DFT results

formula; symmetry; case; method; remark; result; experiment
ordered W0.875Mo0.125; P-4m2; +3% axial strain in the [110] direction; optB88-vdW; -; electronic density of states near the Fermi level (within about 0.2 eV) 0.367 states/eV per atom; -
Al12 Mo1 Ta1 Ti2; P4/mmm; [110]–[001] shear strain: +4.5%; r2SCAN meta-GGA; -; "nearest-neighbor distance averaged over all atoms 2.684 Å; shortest Ta–neighbor distance in the first coordination shell 2.692 Å; longest Ta bond length in the first coordination shell 2.914 Å"; -
Cu2 Ga1 In1 O4; P2/m; -; MACE-MPA-0 (machine-learned potential); -; volume 12.9 Å3/atom; -
Li4TiO4; Cmcm; -; DFT (PBE); doubtful; hole effective mass (harmonic mean over directions) 2.457 m_e; -
C2 Ge1 Pb1; P3m1; -; rev-vdW-DF2; -; volume 15.0 Å3/atom; -
Cu1 Ga2 Pt1; P4/mmm; -; DFT (PBEsol); doubtful; c lattice constant 5.448 Å; -
Pt3PdSi4; Pm; +2% uniaxial strain along [100]; DFT (PBE); -; "longest Si bond length in the first coordination shell 2.903 Å; mean transverse normal strain -0.599 %"; -
I4 Pb1 Sn1; R-3m; -; optB88-vdW; -; conduction-band effective mass 0.36 m_e; -
low-temperature 4H-strontium manganese trioxide; -; biaxially strained by +3% in the (001) plane; DFT (PBE); not the ground state; highest spin moment of any atom 2.787 μB; unstrained SrMnO3 (4-layer polytype, C2221): ordered moment = 2.27 μB (for Mn, neutron powder diffraction)
Br5 Cl1 Cs2 Pb2; Fmm2; -; rev-vdW-DF2; -; hole effective mass (harmonic mean over directions) 0.229 m_e; -
Ge1 N4 Si1 Zn2; P2_1; [001]–[010] shear strain: +6.75%; r2SCAN meta-GGA; -; conduction-band effective mass 0.27 m_e; -
Co2 Fe3 Ni1; P4/mmm; -; DFT (PBEsol); -; volume 11.1 Å3/atom; -
As1 Ge1 Pb1 Sb1; R3m; -; r2SCAN meta-GGA; -; "electronic density of states near the Fermi level (within about 0.2 eV) 0.326 states/eV per atom; average band velocity magnitude at EF 10.37 10⁵ m/s"; -
Zr5Al2C3; R-3m; -; SevenNet-l3i5 (machine-learned potential); -; "G_Hill 73.23 GPa; E_Hill 184.8 GPa; elastic constant C11 237.3 GPa; elastic constant C12 86.08 GPa; elastic constant C13 80.99 GPa; elastic constant C33 198.2 GPa"; -
In2 N4 Sc1 Y1; Cm; biaxially strained by -1% in the (100) plane; revTPSS; -; computed smallest valence-to-conduction band gap at the same k-point 1.291 eV; -
Ca1 O6 Sr1 Ti1 Zr1; P4/n; +2.4% axial strain in the [110] direction; rigid-ion Morse (force field); -; "strain energy per atom 4.629 meV atom⁻¹; longitudinal stress in uniaxial tension (+) or compression (−) 4.730 GPa"; -
hexagonal Na3Bi; P63/mmc; -; r²SCAN+rVV10; -; volume 30.2 Å3/atom; -
Ga1 O4 Sr1 Y1; I4mm; pressurized to 4 GPa; DFT (PBE); -; "unit-cell parameter a 3.800 Å; c lattice constant 12.18 Å; mass per unit volume 5.859 g/cm^3; nearest-neighbor distance averaged over all atoms 2.063 Å; shortest O–neighbor distance in the first coordination shell 1.908 Å; longest O bond length in the first coordination shell 2.312 Å"; -
rock-salt ScBi; Fm-3m; -; PET-MAD-S 1.6 (machine-learned potential); -; volume 27.3 Å3/atom; -
Ge1 Mn2 O2; -; sheet; DFT (PBEsol); -; "nearest-neighbor distance averaged over all atoms 1.889 Å; thickness t measured between outermost atomic centres 4.306 Å; unit-cell parameter a 3.402 Å; mean distance d_avg of the 2 nearest atoms from the Mn site 1.759 Å"; -
Al1 As1 In1 P1; Pmm2; biaxially strained by -3% in the (001) plane; PET-OMat-S (machine-learned potential); -; "strain energy per atom 13.96 meV atom⁻¹; average of the two in-plane principal stresses (tension taken as positive) -3.087 GPa"; -
As3 Ga1 In2; P3m1; keeping the In2GaP3 lattice; DFT (PBE); -; B0 86 GPa; -
Cu1 O4 Sn2 Zn1; P4/nmm; -; rVV10; -; formation energy from the elements -1.14 eV/atom; -
MnGa2O4; Fd-3m; -; DFT (PBE); not the ground state; conduction-band effective mass 0.19 m_e; -
Ni3Cd2Si3As6; I-43m; -; DFT (PBE); -; volume 18.8 Å3/atom; -
scandium orthoniobate; P-4m2; -; r2SCAN meta-GGA; -; volume 10.6 Å3/atom; -
ordered Hf0.5Zr0.5O2; Pmmn; biaxially strained by +0.8% in the (001) plane; DFT (PBE); -; "unit-cell parameter a 3.634 Å; cell length b 3.634 Å; c lattice constant 10.48 Å; mass per unit volume 8.010 g/cm^3; nearest-neighbor distance averaged over all atoms 2.079 Å; shortest O–neighbor distance in the first coordination shell 2.074 Å"; -
N8 Nb3 Ti4 Zr1; R3m; +2% axial strain in the [0001] direction; r2SCAN meta-GGA; -; volume 10.3 Å3/atom; -
Mg2ZnO3; Immm; -2% biaxial strain in the (010) plane; DFT (PBE); -; "longest O bond length in the first coordination shell 2.177 Å; relative change in the (010) interplanar spacing 1.830 %"; -
Au4 Eu1 Si2; P4_2/mmc; -; PBE+U; -; formation energy from the elements -0.41 eV/atom; -
ordered Ge0.25Si0.75; R3m; +4.5% biaxial strain in (0001), no Poisson relaxation; PET-MAD-S 1.6 (machine-learned potential); -; lowest zone-center optical phonon frequency (negative if imaginary) 102.9 cm-1; -
Hf2SnSiO8; P-1; -1% biaxial strain in the (010) plane; DFT (PBE); -; computed smallest valence-to-conduction band gap at the same k-point 3.019 eV; -